Simulation summary

compound & symmetry & theory & remark & result & lab value \\
\hline
orthorhombic Y2Au2In & Cmmm, orthorhombic & DFT-r2SCAN & - & calculated density 9.672 g cm⁻³; mean nearest-neighbor separation 2.898 Å; lattice parameter a 4.553 Å; unit-cell edge length b 14.51 Å; cell parameter along the c axis 3.569 Å; mean distance between the indium site and the 2 closest atoms 2.821 Å & - \\
trigonal SrBi2Se6 & P-31m, trigonal & DFT-r2SCAN & - & calculated density 5.692 g cm⁻³; mean nearest-neighbor separation 2.735 Å; lattice parameter a 7.484 Å; cell parameter along the c axis 5.890 Å; mean distance between the selenium site and the 2 closest atoms 2.768 Å & - \\
Pb5C4Ge & Cm & DFT-r2SCAN & - & calculated density 9.164 g cm⁻³; mean nearest-neighbor separation 2.347 Å; lattice parameter a 12.97 Å; unit-cell edge length b 3.844 Å; cell parameter along the c axis 9.618 Å; conventional unit-cell parameter β 119.0 ° & - \\
tetragonal MgCuAgSiSe4 & I-4, tetragonal & DFT-HSE06 & - & calculated density 4.721 g cm⁻³; mean nearest-neighbor separation 2.394 Å; lattice parameter a 5.772 Å; cell parameter along the c axis 11.39 Å; average bond length from Cu to its 4 closest atoms 2.442 Å; average bond length from Ag to its 4 closest atoms 2.633 Å & - \\
tetragonal LuAgO & P4/nmm, tetragonal & DFT-r2SCAN & - & calculated density 9.528 g cm⁻³; mean nearest-neighbor separation 2.389 Å; lattice parameter a 3.779 Å; cell parameter along the c axis 7.294 Å; mean distance between the lutetium site and the 4 closest atoms 2.173 Å & - \\
trigonal BaScCu2Ge2 & P-3m1, trigonal & DFT-r2SCAN & - & calculated density 6.075 g cm⁻³; mean nearest-neighbor separation 2.693 Å; lattice parameter a 4.279 Å; cell parameter along the c axis 7.835 Å; mean distance between the scandium site and the 12 closest atoms 2.834 Å & - \\
cubic antiperovskite Ba3SnO & - & DFT-r2SCAN & - & calculated density 5.557 g cm⁻³; mean nearest-neighbor separation 2.960 Å; lattice parameter a 5.466 Å; mean distance between the barium site and the 2 closest atoms 2.733 Å & a = 5.444 Å (single crystal, 295 K, single-crystal XRD) \\
W5Ru3 & P4/mmm & DFT-r2SCAN & - & calculated density 16.62 g cm⁻³; mean nearest-neighbor separation 2.668 Å; lattice parameter a 3.144 Å; cell parameter along the c axis 12.35 Å; mean distance between the W site and its first-shell neighbors 2.862 Å & - \\
tetragonal FeCuN & P4/nmm, tetragonal & DFT-PBEsol & - & calculated density 7.700 g cm⁻³; mean nearest-neighbor separation 1.945 Å; lattice parameter a 2.737 Å; cell parameter along the c axis 7.681 Å; mean distance between the nitrogen site and the 4 closest atoms 1.942 Å & - \\
rhombohedral Lu2Rh3Ge & R-3m, rhombohedral & DFT-r2SCAN & - & calculated density 11.88 g cm⁻³; mean nearest-neighbor separation 2.629 Å; lattice parameter a 5.507 Å; cell parameter along the c axis 11.67 Å; mean distance between the lutetium site and the 16 closest atoms 3.123 Å & - \\
orthorhombic Mg2SnTe3 & Immm, orthorhombic & DFT-PBEsol & - & calculated density 5.475 g cm⁻³; mean nearest-neighbor separation 2.975 Å; lattice parameter a 4.277 Å; unit-cell edge length b 6.101 Å; cell parameter along the c axis 12.79 Å; mean distance between the magnesium site and the 6 closest atoms 3.000 Å & - \\
rhombohedral HgMn4S2Te3 & R3m, rhombohedral & DFT-r2SCAN & not the ground state & calculated density 5.039 g cm⁻³; mean nearest-neighbor separation 2.575 Å; lattice parameter a 4.321 Å; cell parameter along the c axis 53.03 Å; mean distance between the manganese site and the 4 closest atoms 2.625 Å & - \\
tetragonal SrMg2Cu2 & I4/mmm, tetragonal & DFT-r2SCAN & - & calculated density 3.968 g cm⁻³; mean nearest-neighbor separation 2.745 Å; lattice parameter a 4.330 Å; cell parameter along the c axis 11.76 Å; mean distance between the strontium site and the 16 closest atoms 3.474 Å & - \\
monoclinic YLuGa2Te6 & Cm, monoclinic & r²SCAN+D3(BJ) & - & calculated density 5.801 g cm⁻³; mean nearest-neighbor separation 2.697 Å; lattice parameter a 22.43 Å; unit-cell edge length b 4.237 Å; cell parameter along the c axis 7.041 Å; conventional unit-cell parameter β 90.19 ° & - \\
rhombohedral SbOF & R-3m, rhombohedral & DFT-HSE06 & - & calculated density 5.394 g cm⁻³; mean nearest-neighbor separation 2.125 Å; lattice parameter a 3.992 Å; mean distance between the antimony site and the 8 closest atoms 2.482 Å & - \\
tetragonal Zr2Pd3Ag & P4mm, tetragonal & DFT-r2SCAN & - & calculated density 9.602 g cm⁻³; mean nearest-neighbor separation 2.811 Å; lattice parameter a 3.479 Å; cell parameter along the c axis 8.710 Å; mean distance between the zirconium site and the 10 closest atoms 2.863 Å & - \\